{"formula": "B1 sodium hydride", "xc": "PET-OMat-S (machine-learned potential)", "volume [Å³/atom]": 14, "expt.": "volume 14.53 Å³/atom (diffraction)"}
{"formula": "Sb", "sg": "Fm-3m", "xc": "LDA", "volume [Å³/atom]": 26, "expt.": "volume 24.49 Å³/atom (diffraction)"}
{"formula": "CdZnAlGa3O8", "sg": "R3m", "xc": "PBEsol+U", "volume [Å³/atom]": 11}
{"formula": "In₃GaP₂Sb₂", "sg": "Fmm2, no. 42", "xc": "PBEsol", "volume [Å³/atom]": 28}
{"formula": "CePrH₆", "sg": "P4/mmm, no. 123", "xc": "PBE", "volume [Å³/atom]": 10}
{"formula": "CoNi₂B₃", "sg": "C2/m, no. 12", "xc": "PET-OMat-S (machine-learned potential)", "volume [Å³/atom]": 8}
{"formula": "Sn3SeS5", "sg": "R3", "xc": "PBE+D3(BJ)", "volume [Å³/atom]": 23}
{"formula": "ordered Ga₀.₅In₀.₅Sb", "sg": "P3m1, no. 156", "xc": "PBE", "volume [Å³/atom]": 33}
{"formula": "zabuyelite (lithium carbonate)", "xc": "PBEsol", "volume [Å³/atom]": 10, "expt.": "volume 9.74 Å³/atom (diffraction)"}
{"formula": "CoNiAs₂", "sg": "Pnnm, no. 58", "xc": "SevenNet-0 (machine-learned potential)", "volume [Å³/atom]": 14}
{"formula": "AgCu₂Al₃", "sg": "C2, no. 5", "xc": "PBEsol", "volume [Å³/atom]": 14}
{"formula": "La₂HfZrO₇", "sg": "Imma, no. 74", "xc": "r²SCAN", "volume [Å³/atom]": 14}
{"formula": "In₄Ga₂As₃Sb₃", "sg": "Cm, no. 8", "xc": "PET-MAD-S 1.6 (machine-learned potential)", "volume [Å³/atom]": 30}
{"formula": "NbReSi", "sg": "P6̄2m, no. 189", "xc": "MACE-MPA-0 (machine-learned potential)", "volume [Å³/atom]": 15}
{"formula": "sodium", "sg": "P6₃/mmc, no. 194", "xc": "PBEsol+D3(BJ)", "volume [Å³/atom]": 33, "expt.": "volume 37.81 Å³/atom (5 K, diffraction)"}
{"formula": "Cs2PbSnBrCl5", "sg": "P4/mmm", "xc": "PET-OMAD-S (machine-learned potential)", "volume [Å³/atom]": 35}